Simulation summary

At the r²SCAN+U level, CrV$_{3}$P$_{6}$O$_{24}$ (space group R3) shows a calculated smallest direct band-gap energy E$_{g}$,dir of 0.90 eV.

According to GW (G0W0 from HSE06), Ga$_{2}$CaAs$_{2}$ (space group R$\bar{3}$m) has a calculated smallest direct band-gap energy E$_{g}$,dir of 0.75 eV, a quasiparticle residue at the top of the valence band of 0.77, a quasiparticle weight at the conduction band minimum of 0.78, a bandgap calculated with spin–orbit coupling (SOC) of 0.69 eV and a calculated direct gap E$_{g}$,dir with spin-orbit coupling included of 0.75 eV.

According to DFT-r2SCAN, HfPuK$_{2}$O$_{6}$ (space group Fm$\bar{3}$m) has a calculated smallest direct band-gap energy E$_{g}$,dir of 0.64 eV.

At the DFT-HSE06 level, Cs2GeOS2 (space group C2/m) shows a calculated smallest direct band-gap energy E$_{g}$,dir of 4.09 eV and a bandgap calculated with spin–orbit coupling (SOC) of 4.09 eV.

According to DFT-HSE06, WLiNaCl$_{6}$ (space group P$\bar{3}$1c) has a calculated smallest direct band-gap energy E$_{g}$,dir of 1.45 eV.

According to DFT-HSE06, Fr2Cu3NiF10 (space group P-1) has a calculated smallest direct band-gap energy E$_{g}$,dir of 4.44 eV and a bandgap calculated with spin–orbit coupling (SOC) of 4.28 eV.

According to DFT-HSE06, CoEuOSe (space group P6$_{3}$mc) has a calculated smallest direct band-gap energy E$_{g}$,dir of 0.79 eV.

According to GW (G0W0 from r²SCAN), RbSbF6 (space group R-3) has a calculated smallest direct band-gap energy E$_{g}$,dir of 10.55 eV, a quasiparticle residue at the top of the valence band of 0.81, a quasiparticle weight at the conduction band minimum of 0.88, a bandgap calculated with spin–orbit coupling (SOC) of 10.52 eV and a calculated direct gap E$_{g}$,dir with spin-orbit coupling included of 10.55 eV.

At the DFT-HSE06 level, USc$_{2}$Rb$_{3}$Se$_{6}$ (space group C2/m) shows a calculated smallest direct band-gap energy E$_{g}$,dir of 0.96 eV.

According to GW (G0W0 from HSE06), ZnFeSnO4 (space group Imma) has a calculated smallest direct band-gap energy E$_{g}$,dir of 1.38 eV, a bandgap calculated with spin–orbit coupling (SOC) of 1.38 eV, a quasiparticle residue at the top of the valence band of 0.75 and a quasiparticle weight at the conduction band minimum of 0.84.

According to DFT-HSE06, C14H14Cl2N2O4 (space group P-1) has a calculated smallest direct band-gap energy E$_{g}$,dir of 4.92 eV and a bandgap calculated with spin–orbit coupling (SOC) of 4.92 eV.

At the DFT-HSE06 level, Sr$_{5}$O$_{4}$ (space group I4/m) shows a calculated smallest direct band-gap energy E$_{g}$,dir of 1.46 eV and a bandgap calculated with spin–orbit coupling (SOC) of 0.56 eV.

At the r²SCAN+rVV10 level, Rb₂TlLaBr₆ (space group No. 14) shows a calculated smallest direct band-gap energy E$_{g}$,dir of 3.98 eV and a bandgap calculated with spin–orbit coupling (SOC) of 3.78 eV.

According to DFT-HSE06, Au$_{3}$Sc$_{3}$Sb$_{4}$ (space group I$\bar{4}$3d) has a calculated smallest direct band-gap energy E$_{g}$,dir of 1.05 eV, a bandgap calculated with spin–orbit coupling (SOC) of 0.77 eV and a calculated direct gap E$_{g}$,dir with spin-orbit coupling included of 0.93 eV.

At the DFT-HSE06 level, AgCs$_{2}$Br$_{3}$Cl (space group Amm2) shows a calculated smallest direct band-gap energy E$_{g}$,dir of 1.42 eV.

According to DFT-HSE06, IrKO$_{3}$ (space group Pn$\bar{3}$) has a calculated smallest direct band-gap energy E$_{g}$,dir of 1.01 eV.

At the DFT-HSE06 level, MnTl$_{2}$NaCl$_{6}$ (space group I4/m) shows a calculated smallest direct band-gap energy E$_{g}$,dir of 1.67 eV and a bandgap calculated with spin–orbit coupling (SOC) of 1.62 eV.

At the DFT-HSE06 level, OsLi$_{3}$O$_{4}$ (space group P2/c) shows a calculated smallest direct band-gap energy E$_{g}$,dir of 2.72 eV.

According to DFT-HSE06, CrRb$_{2}$Cl$_{4}$ (space group I4/mmm) has a calculated smallest direct band-gap energy E$_{g}$,dir of 1.93 eV.

According to DFT-HSE06, MnBiPbO$_{6}$ (space group P$\bar{3}$1c) has a calculated smallest direct band-gap energy E$_{g}$,dir of 0.20 eV.

At the DFT-HSE06 level, CdNa$_{6}$Br$_{6}$Cl$_{2}$ (space group Fm$\bar{3}$m) shows a calculated smallest direct band-gap energy E$_{g}$,dir of 4.58 eV and a bandgap calculated with spin–orbit coupling (SOC) of 4.55 eV.

At the DFT-HSE06 level, AgDySrSe$_{3}$ (space group P2$_{1}$/m) (remark: 4f levels left out) shows a calculated smallest direct band-gap energy E$_{g}$,dir of 1.74 eV.

According to DFT-HSE06, Ag$_{2}$SiSe$_{3}$ (space group Cmc2$_{1}$) has a calculated smallest direct band-gap energy E$_{g}$,dir of 1.80 eV and a bandgap calculated with spin–orbit coupling (SOC) of 1.47 eV.

According to DFT-HSE06, SbF$_{3}$ (space group Ama2) has a calculated smallest direct band-gap energy E$_{g}$,dir of 6.35 eV, a bandgap calculated with spin–orbit coupling (SOC) of 5.80 eV and a calculated direct gap E$_{g}$,dir with spin-orbit coupling included of 6.02 eV. When SbF3 (Ama2) is measured, the optical gap is 4.3 eV (UV-vis-NIR absorption edge).

At the r²SCAN+rVV10 level, C$_{13}$H$_{20}$N$_{2}$O (space group P$\bar{1}$) shows a calculated smallest direct band-gap energy E$_{g}$,dir of 4.39 eV.

According to DFT-HSE06, CoSmH$_{6}$ (space group R$\bar{3}$m) (remark: 4f levels left out) has a calculated smallest direct band-gap energy E$_{g}$,dir of 3.57 eV.

According to DFT-HSE06, zircon-type VLuO$_{4}$ (space group I4$_{1}$/amd) has a calculated smallest direct band-gap energy E$_{g}$,dir of 4.48 eV and a bandgap calculated with spin–orbit coupling (SOC) of 4.48 eV. In experiments on it, the band gap is 3.8 eV (single crystal) and the optical gap is 3.76 eV (at an unstated temperature, by optical absorption, on a single crystal).

According to DFT-HSE06, Al$_{2}$S$_{2}$ICl (space group Cm) has a calculated smallest direct band-gap energy E$_{g}$,dir of 2.77 eV, a bandgap calculated with spin–orbit coupling (SOC) of 2.70 eV and a calculated direct gap E$_{g}$,dir with spin-orbit coupling included of 2.71 eV.

At the DFT-HSE06 level, HfCrCuS$_{4}$ (space group Imma) shows a calculated smallest direct band-gap energy E$_{g}$,dir of 1.10 eV and a bandgap calculated with spin–orbit coupling (SOC) of 1.10 eV.

At the GW (G0W0 from HSE06) level, Rh$_{2}$FeSe$_{4}$ (space group C2/m) shows a calculated smallest direct band-gap energy E$_{g}$,dir of 0.99 eV, a bandgap calculated with spin–orbit coupling (SOC) of 0.79 eV, a quasiparticle residue at the top of the valence band of 0.77 and a quasiparticle weight at the conduction band minimum of 0.75.

At the DFT-HSE06 level, BaGeV2O8 (space group C2/m) shows a calculated smallest direct band-gap energy E$_{g}$,dir of 5.00 eV and a bandgap calculated with spin–orbit coupling (SOC) of 4.67 eV.

At the DFT-HSE06 level, BiMn2ScO6 (space group R3) shows a calculated smallest direct band-gap energy E$_{g}$,dir of 1.78 eV.